DFT results

r²SCAN gives a neutral Co vacancy in CoNiCu2 (space group P3m1) (36-atom cell, from the pure elements) an energy of formation of 1.57 eV.

r2SCAN+SOC gives Pd2S2Y7 (space group Imm2, No. 44) an electronic DOS in a window of about ±0.4 eV centered on the Fermi energy of 0.832 states/eV per atom.

r²SCAN gives La3Sb5Ti (space group P63/mcm, No. 193) an electronic DOS in a window of about ±0.4 eV centered on the Fermi energy of 0.315 states/eV per atom.

BEEF-vdW predicts that Zn substituting for Ga in CrCo2Ga (space group Fm-3m) (1 in 8) has an electronic DOS in a window of about ±0.4 eV centered on the Fermi energy of 1.068 states/eV per atom, a degree of spin polarisation around EF of 74.07 %, a M_tot per cell of 23.44 μ_B and a maximum atom-resolved spin moment of 1.547 μ_B.

AM05 gives an As_Po center in Ba2CdO6Po (space group Fm-3m, No. 225) (1-in-4 replacement) a M_tot per cell of 1.074 μ_B and a maximum atom-resolved spin moment of 0.144 μ_B.

TASK gives the (11-20) surface of SrGaSiH (space group P3m1) (4.2 Å film) a conduction band minimum below the vacuum level of 2.60 eV.

PBEsol gives TaFePt2 (space group I4/mmm) a net spin moment of 0.55 μB per atom.

PBEsol gives an Au_Ni center (site 2 of 2) in GeNi3S2Se2 (space group C2, No. 5) (1-in-12 replacement) an electronic DOS in a window of about ±0.4 eV centered on the Fermi energy of 0.727 states/eV per atom.

PBEsol gives GaInP2 (space group Pmc21, No. 26) a volume of 22.6 Å^3/atom.

r²SCAN predicts that the (100) surface of Ti2Mo2N3 (space group I4/mmm) (10.5 Å film) has a ⟨dNN⟩ of 2.053 angstrom, a separation of the film's two opposite outermost atomic planes of 8.681 angstrom and a shortest interatomic distance of 1.972 angstrom.

PBEsol predicts that β-HNSr(010) (5.8 Å slab) has a valence band maximum below the vacuum level of 2.78 eV.

SevenNet-0 (machine-learned potential) gives a neutral In-on-Bi antisite in Ti5InBi2 (space group C2/c) (32-atom cell, from the pure elements) an energy of formation of 0.12 eV.

EAM (force field) predicts that Fe12Pd3Pt (space group Im-3m, No. 229) has a volume of 12.5 Å^3/atom.

optB88-vdW predicts that an As_Co center in AlCo2Si2 (space group P-3m1, No. 164) (5.56% As-doped) has an electronic DOS in a window of about ±0.4 eV centered on the Fermi energy of 0.258 states/eV per atom.

EAM (force field) gives Ag4Al3 (space group R3) a volume of 16.7 Å^3/atom.

mBEEF predicts that a Ta_Ga center (site 2 of 2) in alpha′-gallium sesquisulfide (space group Cc, No. 9) (1-in-12 replacement) has a M_tot per cell of 2 μ_B and a maximum atom-resolved spin moment of 1.165 μ_B.

HSE06 gives a (010)-oriented surface of AlNbO4 (aluminium niobate) (space group P21212, No. 18) (7.4 Å slab) a conduction band minimum below the vacuum level of 3.58 eV.

PBEsol+DMFT predicts that a (001) film of TiTaSn (about 7 Å thick, with Sb for the outermost Sn) has a largest long-lived d-shell local moment in the paramagnetic state of 0.284 μ_B, a maximum equal-time d-shell moment of 1.674 μ_B and a quasiparticle mass enhancement of 1.238.

r²SCAN predicts that Ir2MgSn2(11-20) (space group P-3m1, No. 164) (8.9 Å slab) has a surface energy σ of 1.15 J m-2.

PBEsol predicts that a Fe_Si center in cubic monocalcium silicate perovskite (1-in-8 replacement) (remark: doubtful: the cell isn't fully relaxed) has a M_tot per cell of 2 μ_B and a maximum atom-resolved spin moment of 1.519 μ_B.

r²SCAN predicts that Al substituting for Sn in YNiSn (space group P31m) (1 in 9) has an electronic DOS in a window of about ±0.4 eV centered on the Fermi energy of 0.464 states/eV per atom.

PBEsol predicts that Ga2V2O7 (space group C2/m) has a bulk modulus K of 159 GPa.

rVV10 predicts that a Sb_S center (4-fold site) in Bi2OS2 (space group Cmme, No. 67) (1-in-12 replacement) has a length of lattice vector a of 5.702 angstrom, a b-axis length of 5.684 angstrom, a cell parameter along the c axis of 14.44 angstrom, a ⟨d⟩ from the doped site to its 4 NNs of 3.029 angstrom and a relative change in volume per atom of 2.776 %.

SG4 predicts that the (100) surface of Cs2AgBiCl6 (space group I4/m) (15.1 Å film) has a valence band maximum below the vacuum level of 5.60 eV. Measurements on Cs2AgBiCl6 (Fm-3m) find an ionisation energy of 6 eV (film, UPS).

HSE06 gives sinoite (disilicon dinitride oxide) a median optical excitation energy of 12.85 eV.

rev-vdW-DF2 predicts that a (100) thin film of CaGaInPd2 (≈9-Å-thick layer with the outermost Ga substituted by Sn, indices in the ordered crystal's lattice basis) has an electronic DOS in a window of about ±0.2 eV centered on the Fermi energy of 0.585 states/eV per atom.

PBEsol predicts that a neutral V_Se center (site 1 of 2) in Pb7Se4Te3 (space group Immm, No. 71) (28-atom cell, chemical potentials of the pure elements) has an energy of formation of 2.26 eV.

r²SCAN gives CdCl6KSb (space group P312, No. 149) a formation energy per atom of -1.41 eV/atom.

PBEsol+SOC gives a sheet of FePd2O6 (space group P-31m) (2 layers) a net spin moment of 0.22 μB per atom.

HISS predicts that Ag2SrTe2(11-20) (space group P-3m1, No. 164) (6.9 Å slab) has a theoretical direct band gap of 2.244 eV.

r²SCAN predicts that a Sn_As center (site 1 of 2) in As3In5N2 (space group Imm2, No. 44) (1-in-9 replacement) has an electronic DOS in a window of about ±0.4 eV centered on the Fermi energy of 0.095 states/eV per atom.

MEAM (force field) predicts that CoFe2Ni4 (space group I4/mmm, No. 139) has a lowest q = 0 optical phonon frequency ν_opt (minus sign if imaginary) of 73.28 cm-1.